First-principles data

Compound, Symmetry, Case, Functional, Remark, Result, expt.
C20H8S2, "P21/c, #14", at 6 gigapascals, HSE06+D3, -, calculated Eg 2.5 eV, -
C4H6N2Se3, P21/c, on the lattice of C4H6N2S3, HSE06+D3, -, calculated lowest direct bandgap 3.155 eV; orientationally averaged effective hole mass (harmonic average) 2.802 m_0, -
thortveitite-type In2Si2O7, -, at 10 gigapascals, DFT-r2SCAN, -, mean atomic volume 11 Å³ per atom, "In2Si2O7 (C2/m) at ambient pressure: volume = 11.89 Å³/atom (300 K, diffraction)"
Au2Ag2Pt, "Cm, #8", -, PET-OMAD-S (machine-learned potential), -, E_f 0.0 eV/atom, -
U3Si, Pm-3m, -, DFT-HSE06, -, average Fermi velocity 4.188 10⁵ m/s, -
Sc3Sb2Te, "P-3m1, #164", -, AM05, doubtful: it includes the strain energy of another functional's geometry, E_f -1.0 eV/atom, -
GeTeF6, "R-3, #148", at 10 gigapascals, CHGNet 0.3.0 (machine-learned potential), -, mean atomic volume 13 Å³ per atom, -
Lu2S3, "Pnma, #62", in the Sb2S3 lattice, CAM-B3LYP, -, calculated Eg 5.3 eV, unstrained Lu2S3 (R-3c): band gap = 3.2 eV
Ni3Fe8Mn, "Pmmm, #47", -, DFT-PBEsol, -, net magnetic moment μ 2.1 μB per atom, -
SiO2, P6322, "-3% uniaxial strain along [1-100], other dimensions held", non-SCC DFTB (tight binding), -, elastic strain energy 3.309 meV atom⁻¹; applied uniaxial stress (σ > 0 for tension) -2.440 GPa, -
TaSi2, "Cmcm, #63", in the ZrSi2 lattice, DFT-PBEsol, -, density of states N(E) averaged over approximately EF ± 0.2 eV 0.463 states/eV per atom, -
AgCN, "R3m, #160", "(11-20) biaxial strain, ε = -0.5%", evGW0@r²SCAN, -, calculated lowest direct bandgap 6.512 eV, -
ZnCsP, "P-6m2, #187", "-2.4% [1-100] uniaxial strain, lateral dimensions fixed", DFT-PBEsol, -, orientationally averaged effective hole mass (harmonic average) 0.259 m_0; elastic strain energy 5.332 meV atom⁻¹; applied uniaxial stress (σ > 0 for tension) -2.548 GPa, -
MgMnSe2, P-4m2, +2% biaxial strain in the (001) plane, TASK, -, net magnetic moment μ 1.2 μB per atom, -
CuAgAl2S3Te, Cm, -, DFT-HSE06, -, unit cell dimension a 7.584 Å; lattice parameter b 7.895 Å; unit-cell parameter c 6.912 Å; mass per unit volume 4.267 g/cm3; ⟨dNN⟩ 2.360 Å; conventional unit cell angle β 122.4 °, -
Sc2Sr2O5, "P4/mmm, #123", "ε_[100] = -3%, uniaxial", DFT-r2SCAN, doubtful, orientationally averaged effective hole mass (harmonic average) 1.181 m_0, -